PET-OMat-S (machine-learned potential) gives TiAgGa$_{2}$ (I$\bar{4}$m2, No. 119) an elastic tensor component C$_{44}$ of 24.65 GPa, a Poisson's ratio (Voigt–Reuss–Hill average) of 0.399, a longitudinal sound speed in the polycrystalline material of 4.028 km/s, a v$_{t}$ (polycrystal) of 1.653 km/s and a θ$_{D}$ from elastic constants of 217.6 K.

PET-OMat-S (machine-learned potential) gives InGa$_{2}$P$_{2}$As (P3m1, No. 156) an elastic tensor component C$_{44}$ of 32.16 GPa, a Poisson's ratio (Voigt–Reuss–Hill average) of 0.259, an empirical Vickers hardness estimate of 5.451 GPa, a longitudinal sound speed in the polycrystalline material of 4.928 km/s, a v$_{t}$ (polycrystal) of 2.812 km/s and a θ$_{D}$ from elastic constants of 323.9 K.

DFT (PBEsol) predicts that LiAg$_{2}$Al (Fm$\bar{3}$m, No. 225) has an elastic tensor component C$_{44}$ of 63.59 GPa, a Poisson's ratio (Voigt–Reuss–Hill average) of 0.311, a longitudinal sound speed in the polycrystalline material of 4.483 km/s, a v$_{t}$ (polycrystal) of 2.349 km/s and a θ$_{D}$ from elastic constants of 316.1 K.

MACE-MPA-0 (machine-learned potential) gives TaVW$_{2}$ (P4/mmm, No. 123) an elastic tensor component C$_{44}$ of 72.84 GPa, a Poisson's ratio (Voigt–Reuss–Hill average) of 0.356, a longitudinal sound speed in the polycrystalline material of 5.091 km/s, a v$_{t}$ (polycrystal) of 2.405 km/s and a θ$_{D}$ from elastic constants of 319.8 K.

SevenNet-l3i5 (machine-learned potential) predicts that WMoC (I$\bar{4}$m2, No. 119) has an elastic tensor component C$_{44}$ of 63.19 GPa, a Poisson's ratio (Voigt–Reuss–Hill average) of 0.353, a longitudinal sound speed in the polycrystalline material of 5.149 km/s, a v$_{t}$ (polycrystal) of 2.457 km/s and a θ$_{D}$ from elastic constants of 353.1 K.

DFT (PBEsol) gives CsCl-type ZrRu an elastic tensor component C$_{44}$ of 68.26 GPa, a Poisson's ratio (Voigt–Reuss–Hill average) of 0.313, a longitudinal sound speed in the polycrystalline material of 5.754 km/s, a v$_{t}$ (polycrystal) of 3.002 km/s and a θ$_{D}$ from elastic constants of 389.8 K.

PET-MAD-S 1.6+D3(BJ) (machine-learned potential) predicts that LiAsH$_{6}$ (R$\bar{3}$, No. 148) has an elastic tensor component C$_{44}$ of 16.37 GPa, a Poisson's ratio (Voigt–Reuss–Hill average) of 0.162, a longitudinal sound speed in the polycrystalline material of 3.788 km/s, a v$_{t}$ (polycrystal) of 2.406 km/s and a θ$_{D}$ from elastic constants of 381.7 K.

In experiments on AlAs (F-43m) at ambient pressure, the longitudinal speed of sound is 5.7 km/s (approximate, derived from GaAs/AlAs superlattice line frequencies with elastic model, along growth axis, Raman folded acoustic phonons). In experiments on AlAs (cubic, F-43m) at ambient pressure, the C44 is 59.4 GPa (298 K). In experiments on AlAs (sphalerite, F-43m) at ambient pressure, the Debye temperature is 400 K. In experiments on AlAs (zincblende, F-43m) at ambient pressure, the Poisson's ratio is 0.3. DFT (PBEsol) gives zincblende AlAs (pressurized to 6 GPa) an elastic tensor component C$_{44}$ of 52.91 GPa, a Poisson's ratio (Voigt–Reuss–Hill average) of 0.321, a longitudinal sound speed in the polycrystalline material of 6.133 km/s, a v$_{t}$ (polycrystal) of 3.149 km/s and a θ$_{D}$ from elastic constants of 378.7 K.

In the lab, CoAl (Pm-3m) at ambient pressure shows a Debye temperature of 630 K (calorimetric, adiabatic low-temperature calorimetry). DFT (PBEsol) predicts that B2 CoAl (pressurized to 12 GPa) has an elastic tensor component C$_{44}$ of 182.1 GPa, a Poisson's ratio (Voigt–Reuss–Hill average) of 0.257, a longitudinal sound speed in the polycrystalline material of 8.041 km/s, a v$_{t}$ (polycrystal) of 4.596 km/s and a θ$_{D}$ from elastic constants of 691.4 K.

DFT (PBEsol) predicts that B2 HfRu has an elastic tensor component C$_{44}$ of 84.72 GPa, a Poisson's ratio (Voigt–Reuss–Hill average) of 0.292, a longitudinal sound speed in the polycrystalline material of 5.017 km/s, a v$_{t}$ (polycrystal) of 2.718 km/s and a θ$_{D}$ from elastic constants of 355.2 K.

PET-OMAD-S (machine-learned potential) gives Al$_{2}$PN (R3m, No. 160) an elastic tensor component C$_{44}$ of 52.73 GPa, a Poisson's ratio (Voigt–Reuss–Hill average) of 0.284, an empirical Vickers hardness estimate of 8.729 GPa, a longitudinal sound speed in the polycrystalline material of 8.355 km/s, a v$_{t}$ (polycrystal) of 4.587 km/s and a θ$_{D}$ from elastic constants of 618.0 K.

Measurements on InP (F-43m) find a C44 of 46 GPa (single crystal, 298 K), a Poisson's ratio of 0.36, a microindentation hardness of 4.1 GPa, a longitudinal speed of sound of 5.13 km/s, a transverse speed of sound of 3.08 km/s and a Debye temperature of 321 K (zincblende, 300 K). DFT (PBEsol) gives zincblende InP an elastic tensor component C$_{44}$ of 43.28 GPa, a Poisson's ratio (Voigt–Reuss–Hill average) of 0.293, an empirical Vickers hardness estimate of 4.873 GPa, a longitudinal sound speed in the polycrystalline material of 4.800 km/s, a v$_{t}$ (polycrystal) of 2.599 km/s and a θ$_{D}$ from elastic constants of 294.0 K.